DFT results

HSE06 gives BaCa2I6 [R-3m] (on the lattice of BaPb2I6) a calculated smallest direct gap of 4.654 eV.
LDA predicts that Nb2O2IBr3 [P1] (+2% uniaxial strain along [010]) has a calculated smallest direct gap of 0.783 eV.
HSE06 gives TlTeH [P-1] (biaxially strained by +0.8% in the (100) plane) a calculated smallest direct gap of 0.752 eV.
DD-r²SCANH predicts that CdHgZn<sub>2</sub>S<sub>4</sub> [I-42m] (lattice fixed to that of MgHgZn<sub>2</sub>S<sub>4</sub>) has a calculated smallest direct gap of 2.482 eV.
sX-LDA gives CaF<sub>2</sub> [Pnnm] a calculated smallest direct gap of 8.927 eV. In experiments on CaF2 (Fm-3m), the smallest direct gap is 12.1 eV (far-UV reflectance).
HSE06 predicts that SrSiAs2 [I-42d] has a calculated smallest direct gap of 1.746 eV.
r²SCAN+D3(BJ) predicts that NaLiSe [F-43m] has a calculated smallest direct gap of 3.253 eV.
AK13 predicts that LiBC4N4 [P-43m] has a calculated smallest direct gap of 7.157 eV.
BEEF-vdW predicts that ZrSe<sub>2</sub> [R-3m] has a calculated smallest direct gap of 1.125 eV. When ZrSe2 (P-3m1) is measured, the smallest direct gap is 1.61 eV.
AM05 predicts that InAl<sub>2</sub>P<sub>2</sub>Sb [Cm] (+2.4% [100] uniaxial strain) has a calculated smallest direct gap of 0.954 eV.
HSE12 predicts that CaAu<sub>2</sub>GeS<sub>2</sub>Se<sub>2</sub> [C2] has a calculated smallest direct gap of 2.503 eV.
HSE06 gives In<sub>2</sub>Ga<sub>2</sub>PAs<sub>3</sub> [R3m] (external pressure of 2 GPa) a calculated smallest direct gap of 0.726 eV.
GGA-PBEsol predicts that PbMg3TeSSe2 [Cm] has a calculated smallest direct gap of 2.175 eV.
WC gives YWN<sub>3</sub> [R3c] (external pressure of 5 GPa) a calculated smallest direct gap of 1.657 eV.
DD-r²SCANH predicts that RbTlPdF<sub>3</sub>Br [Pm] (biaxially strained by -1% in the (001) plane) has a calculated smallest direct gap of 4.409 eV.
LDA gives RhAlBr6 [C2] a calculated smallest direct gap of 1.570 eV.